Calculated properties

Task: estimate the MACE-MPA-0 (machine-learned potential) result for PbSi2N4 (Cc).
Answer: energy of formation -0.2 eV per atom

Task: estimate the r2SCAN result for InGaAsCl (#160) (remark: doubtful: it includes the strain energy of another functional's geometry).
Answer: energy of formation -0.5 eV per atom

Task: estimate the PBEsol result for BiNbSb₂O₁₀ (#6).
Answer: energy of formation -1.5 eV per atom

Task: estimate the LDA result for ordered CdSnS₀.₅Se₁.₅ (#160).
Answer: energy of formation -0.5 eV per atom

Task: estimate the LDA result for Mg₄CBr₄ (#139) (remark: doubtful: it includes the strain energy of another functional's geometry).
Answer: energy of formation -0.9 eV per atom

Q: What does PBEsol give for Pt₃ISn₂N (#160)?
A: The energy of formation is 0.0 eV per atom.

Task: estimate the PBE result for InAl₂As₃ (#119) (remark: doubtful: it includes the strain energy of another functional's geometry).
Answer: energy of formation -0.4 eV per atom

Task: estimate the PBEsol result for TaW₂Ge₃Si₃ (#107).
Answer: energy of formation -0.3 eV per atom

Task: estimate the rVV10 result for GeCr2SiSe6 (R3).
Answer: energy of formation -0.4 eV per atom

Q: What does PBE give for Al8P7As (R3m)?
A: The energy of formation is -0.6 eV per atom.

Task: estimate the PBE result for Mo3Mn3Pt2 (P-6m2) (remark: doubtful: it includes the strain energy of another functional's geometry).
Answer: energy of formation 0.0 eV per atom

Task: estimate the PBE+D3(BJ) result for ScSb₃Se₂Te₄ (#160).
Answer: energy of formation -0.5 eV per atom

Q: What does PET-MAD-S 1.6 (machine-learned potential) give for Ag₆InBi (#25)?
A: The energy of formation is 0.0 eV per atom.

Task: estimate the MACE-MPA-0 (machine-learned potential) result for PtFe (R-3m).
Answer: energy of formation -0.1 eV per atom
Experiment gives PtFe (P4/mmm) a formation enthalpy of -0.2384 eV/atom (high-temperature direct synthesis calorimetry).

Task: estimate the r2SCAN result for VMn₂AlO₆ (#146) (remark: not the ground state; doubtful: it includes the strain energy of another functional's geometry).
Answer: energy of formation -2.5 eV per atom

Task: estimate the PBEsol result for Ca₂SO (#123).
Answer: energy of formation -2.4 eV per atom